{"formula": "Cu3Au-type PtCu₃", "case": "(111) face, sites: 1", "xc": "RPA, on RPBE's structures", "adsorption energy of H in the RPA [eV]": -0.41}
{"formula": "Ag₇CuMnGa₇O₈S₈", "sg": "No. 1", "xc": "DFT-r2SCAN", "shear modulus [GPa]": 13, "Young's modulus [GPa]": 36}
{"formula": "KNbO3", "sg": "R-3", "xc": "DFT-r2SCAN", "volume [Å³ per atom]": 15, "expt.": "KNbO3 (P4mm): volume 12.98 Å³/atom (diffraction)"}
{"formula": "Tl2CaTe2", "sg": "R-3m", "xc": "r²SCAN+rVV10", "formation energy [eV per atom]": -0.9}
{"formula": "Ca₆Ga₂As₂Se₅", "sg": "No. 166", "case": "light: sun, lifetime: 1, gap: G0W0, bands: semilocal", "xc": "G₀W₀@r²SCAN, with r²SCAN's spin-orbit correction", "calculated band gap in the cell [eV]": 1.32}
{"formula": "PdGaF7", "sg": "P-1", "xc": "rev-vdW-DF2", "formation energy [eV per atom]": -1.8}
{"formula": "NaBiMo₂O₈", "sg": "No. 82", "xc": "r²SCAN+rVV10", "bulk modulus [GPa]": 83}
{"formula": "Li3CaMgPN4", "sg": "P21/m", "case": "(110) surface", "xc": "DFT-r2SCAN", "ionization potential [eV]": 2.6}